Simulation summary

At the DFT-r2SCAN level, FePdCu (C2/m, No. 12) shows a resistivity times mean free path along worst axis of 13.2 ×10⁻¹⁶ Ω m² and a spin polarisation of current of 59 %.
At the DFT-r2SCAN level, Sr3Ag2Au3 (Cmcm, No. 63) shows a width of hyperbolic range of 0.00 eV and a mean interband ε2 from 800 to 2500 nm of 35.
According to DFT-r2SCAN, Sc2In (P-62m, No. 189) has a unscreened plasma energy of free electrons of 2.94 eV, a least unscreened plasma energy over polarisations of 1.45 eV, a lowest plasmon of 13.01 eV, a plasmonic quality −ε1/ε2 at 633 nm of 0.14, a sunlight absorbed by an opaque piece of 46 % and a daylight through a 10 nm film of 33 %.
At the DFT-r2SCAN level, HfZr2N (Cmc21, No. 36) shows an elastic constant (C11) of 293 GPa, an elastic constant (C12) of 82.2 GPa, an elastic constant (C13) of 60.3 GPa, an elastic constant (C22) of 236 GPa, an elastic constant (C23) of 96.0 GPa and an elastic constant (C33) of 249 GPa.
According to DFT-r2SCAN, WRh2Pt4 (C2/m, No. 12) has an electrons per atom (filled shells, W 5d) of 4.7, a band centre from the Fermi level (filled shells, W 5d) of -3.65 eV, an electrons per atom (filled shells, Rh 4d) of 8.2, a band centre from the Fermi level (filled shells, Rh 4d) of -3.03 eV, an electrons per atom (filled shells, Pt 5d) of 8.9 and a band centre from the Fermi level (filled shells, Pt 5d) of -3.82 eV.
According to DFT-r2SCAN, LaCu2Ge2 (I4/mmm, No. 139) has a permittivity at 633 nm (ε1) of 2.2 and a permittivity at 633 nm (ε2) of 15.
At the DFT-r2SCAN level, Ta2MnCoIr2Zn2 (P-4m2) shows a mean Bader basin volume (Ta) of 13.3 Å³, a mean Bader basin volume (Mn) of 11.9 Å³, a mean Bader basin volume (Co) of 12.3 Å³, a mean Bader basin volume (Ir) of 20.9 Å³ and a mean Bader basin volume (Zn) of 11.4 Å³.
At the DFT-r2SCAN level, Y4InSnN2 (P-6m2, No. 187) shows a states at the Fermi level per eV per atom of its element (Y 4d) of 0.66, a states at the Fermi level per eV per atom of its element (In 5s) of 0.036, a states at the Fermi level per eV per atom of its element (In 5p) of 0.37, a states at the Fermi level per eV per atom of its element (Sn 5s) of 0.015, a states at the Fermi level per eV per atom of its element (Sn 5p) of 0.19 and a states at the Fermi level per eV per atom of its element (N 2p) of 0.034.
According to DFT-r2SCAN, CaEu2ReO6 (P21/c, No. 14) has a site moments (Eu) of 6.43 μB and a site moments (Re) of 0.84 μB.
At the DFT-r2SCAN level, Pm2P3N7 (C2/c, No. 15) (remark: 4f levels left out) shows an energy above hull of 0.0 meV/atom and a density of 5.60 g/cm³.
According to DFT-r2SCAN, BaSr2TiO5 (Immm, No. 71) has an energy above hull of 29 meV/atom, a cohesive energy of 5.94 eV/atom and a density of 5.37 g/cm³.
According to DFT-r2SCAN, Hf5Si3 (P63/mcm) has an interband ε2 (0.5 eV) of 48, an interband ε2 (0.75 eV) of 37, an interband ε2 (1 eV) of 25, an interband ε2 (1.25 eV) of 22, an interband ε2 (1.5 eV) of 24 and an interband ε2 (2 eV) of 23.
According to DFT-r2SCAN, Zr4BiAs2P (P-6m2, No. 187) has a states at Fermi level with spin-orbit coupling of 0.26 per eV per atom.
At the DFT-r2SCAN level, CmNiPb (Pnma, No. 62) shows a formation energy with spin-orbit coupling of -0.385 eV/atom and a states at Fermi level with spin-orbit coupling of 0.61 per eV per atom.
At the DFT-HSE06 level, NaYZn(SO4)3 (R3c, No. 161) shows a calculated least direct gap of 6.63 eV and a calculated band gap with spin-orbit coupling of 6.63 eV.
At the r2SCAN+rVV10 level, CuS2 (Pa-3, No. 205) shows a volume of 15.9 Å³/atom. Experimentally, it has a volume of 16.17 Å³/atom (diffraction).